DFT results

Calculations on In$_3$PAs$_2$ [Immm] with HSE yield a ΔE$_f$ of -0.1 eV/atom. Calculations on WFe$_2$Pt [I-4m2] with SevenNet-l3i5 (machine-learned potential) (remark: without LO-TO splitting) yield a top zone-centre optical mode of 217 cm-1. With GGA-PBEsol, we obtain for Al$_4$TeSe$_5$ [C2] (remark: without LO-TO splitting) a top zone-centre optical mode of 353 cm-1. In the lab, unstrained ZnSnO3 (R-3) shows a band gap of 3.7 eV (powder, optical absorption). With PBE0@PBE, we obtain for ilmenite-type zinc metastannate (-1% uniaxial strain along [0001]) a calculated minimum vertical band gap of 4.173 eV. Calculations on murdochite-type Mg$_6$MnO$_8$ (+1% uniaxial strain along [001], other dimensions held) with GGA-PBEsol yield a net spin moment of 0.2 μ_B/atom. Calculations on Mo3Te4 [R-3] (+1.6% biaxial strain in the (11-20) plane, other dimensions held) with PET-MAD-S 1.6 (machine-learned potential) yield an E$_{strained}$ − E$_{unstrained}$ of 2.998 meV per atom and a mean biaxial stress (tension positive) of 1.061 GPa. With BLYP, we obtain for Sr$_2$VGeO$_6$ [Fm-3m] (+1.5% shear strain between [001] and [110]) a density of states N(E) averaged over approximately E$_F$ ± 0.2 eV of 0.431 states/eV per atom, a spin polarization P close to the Fermi level of 100 % and a highest spin magnetic moment among all atomic sites of 0.980 μB. With r²SCAN, we obtain for Sc$_2$NAs [R-3m] a density of states N(E) averaged over approximately E$_F$ ± 0.2 eV of 0.218 states/eV per atom, an average Fermi velocity of 5.717 10⁵ m/s, a Voigt–Reuss–Hill shear modulus of 68.87 GPa, a polycrystalline Young's modulus (Hill) of 176.5 GPa, a stiffness matrix element C11 of 192.8 GPa and a stiffness matrix element C12 of 103.0 GPa. Measurements on unstrained GeSe (Pnma) find a band gap of 1.08 eV (indirect). Calculations on orthorhombic germanium selenide (+3% biaxial strain in the (001) plane) with GGA-PBEsol yield a calculated band gap of 0.7 eV. With r²SCAN, we obtain for Sc5Ru4In [P4/mmm] a density of states N(E) averaged over approximately E$_F$ ± 0.2 eV of 0.545 states/eV per atom, a Voigt–Reuss–Hill shear modulus of 53.95 GPa, a polycrystalline Young's modulus (Hill) of 140.8 GPa, a stiffness matrix element C11 of 234.1 GPa, a stiffness matrix element C12 of 75.77 GPa and a stiffness matrix element C13 of 81.29 GPa. With LDA, we obtain for Hf$_3$ZrSe$_3$Te$_5$ [P3m1] a density of states N(E) averaged over approximately E$_F$ ± 0.4 eV of 0.265 states/eV per atom. Calculations on Ca$_5$Ga$_2$As$_4$ [Cmce] with GGA-PBEsol yield a density of states N(E) averaged over approximately E$_F$ ± 0.4 eV of 0.170 states/eV per atom. Calculations on rhenium triboride [R-3m] (+3% biaxial strain in the (0001) plane) with r²SCAN yield a cell volume per atom of 9 Å3/atom. Calculations on MgSc$_3$O [Cmmm] with r²SCAN yield a mass per unit volume of 3.172 g/cc, an average nearest-neighbour interatomic distance of 2.395 Å, a unit-cell parameter a of 6.410 Å, a b of 12.83 Å, a unit cell dimension c of 4.460 Å and a shortest Sc–X distance (X any atom) of 2.201 Å. With GGA-PBEsol, we obtain for NpSbSe [P4/nmm] a cell volume per atom of 24 Å3/atom. Calculations on TlSe-type InGaSe$_2$ (at 2 GPa) with r²SCAN yield a cell volume per atom of 25 Å3/atom.